Li2Mg2BiAs (P21/m), 4 + 4 superlattice | r2SCAN+rVV10 (remark: doubtful: it includes the strain energy of another functional's geometry) | formation energy: -0.59 eV per atom
GaIn2P2Sb (P3m1) | PET-OMat-S (machine-learned potential) | elastic constant C44: 22.92 GPa
HfTiGe2 (Pmma) | PBEsol | volume: 17.0 Å³ per atom
MoNbSSeTe2 (P3m1), (2+2) SL | PBE (remark: doubtful: it includes the strain energy of another functional's geometry) | formation energy: -0.58 eV per atom
PdBr2 (C2/c) | rev-vdW-DF2 | volume: 27.3 Å³ per atom [experiment: volume 27.39 Å³/atom (diffraction)]
MnCuCdIn (P4mm) | LDA | density of states within about 0.4 eV of the Fermi level: 0.533 states/eV per atom | spin polarisation near the Fermi level: -30.81 % | largest spin moment on one atom: 3.046 μB
indium sulfide (In2S3), two-dimensional (2D) nanosheet | r2SCAN+D3(BJ) (remark: doubtful: it includes the strain energy of another functional's geometry) | formation energy: -0.77 eV per atom
ordered Mo0.5W0.5Si2 (Pmmn), (2+2) SL | PET-OMAD-S (machine-learned potential) | shear modulus (Hill average): 163.9 GPa | Young's modulus (Hill average): 389.5 GPa | Poisson's ratio (Hill average): 0.188 | longitudinal speed of sound in a polycrystal: 7.239 km/s | transverse speed of sound in a polycrystal: 4.486 km/s | elastic Debye temperature: 621.2 K
SScSeTl (P21/m), (2+2) SL | HSEsol | computed band gap: 1.00 eV
ordered PdSi0.5Ge0.5 (P21/c), (2+2) SL | PET-OMat-S (machine-learned potential) | volume: 15.9 Å³ per atom
NbSc2Si4V (Pm), (1+1) SL | PBE | density of states within about 0.4 eV of the Fermi level: 0.459 states/eV per atom
HgSeTeZn (R3m) | Stillinger-Weber (force field) | bulk modulus: 56 GPa
ordered InAs0.5P0.5 (P-4m2) | PBE | density: 4.973 g/cm³ | mean distance to the nearest neighbour: 2.615 Å | lattice constant a: 4.294 Å | lattice constant c: 6.076 Å | mean distance from In to its 4 nearest neighbours: 2.630 Å
niobium disulfide (NbS2), two-dimensional (2D) nanosheet, 2L, θ = 180°, S atop Nb | LDA | work function: 6.35 eV
molybdenum ditelluride (MoTe2), two-dimensional (2D) nanosheet, 2L, θ = 180°, Te-over-hollow registry | optB86b-vdW | computed band gap: 1.08 eV
BaSrCuO2Br (R-3m), 2 + 2 superlattice | PBE+D3(BJ) | computed band gap: 2.43 eV